compound & symmetry & system & functional & result & expt. \\
\hline
monoclinic ordered Ga0.125Al0.875P & Pm & +2% axial strain along [010] at fixed cross-section & DFT-PBEsol & static k value 11.0 & - \\
tetragonal AlTaO4 & P-4m2 & at p = 4 GPa & DFT-r2SCAN & computed lowest direct band-gap energy E_dir 3.458 eV & - \\
rhombohedral Nd3NiAu5 & R-3 & - & DFT-PBE & formation enthalpy -0.64 eV/atom & - \\
cubic VO & Pm-3m & in the NbO lattice & MACE-MPA-0 (machine-learned potential) & bulk modulus B 115 GPa & - \\
Hf3S5Se & - & ultrathin sheet, biaxially strained in plane by +1.5% & DFT-r2SCAN & effective mass of electrons 0.48 m₀ & - \\
PbMgSSe & R3m & - & DFT-PBE & lowest zone-center optical phonon frequency (negative if imaginary) 37.79 cm⁻¹; average ε∞ 6.866; isotropically averaged refractive index n(λ → ∞) 2.620; birefringence n∥ − n⊥ relative to the optic axis -0.008 & - \\
B2 CoTi & Pm-3m & - & PET-OMat-S (machine-learned potential) & formation enthalpy -0.40 eV/atom & formation enthalpy = -82.6 kJ/mol (298 K, direct synthesis calorimetry) \\
orthorhombic MgCd2SnO4 & Amm2 & -1% strain applied along the [010] axis & optB86b-vdW & effective mass of electrons 0.34 m₀ & - \\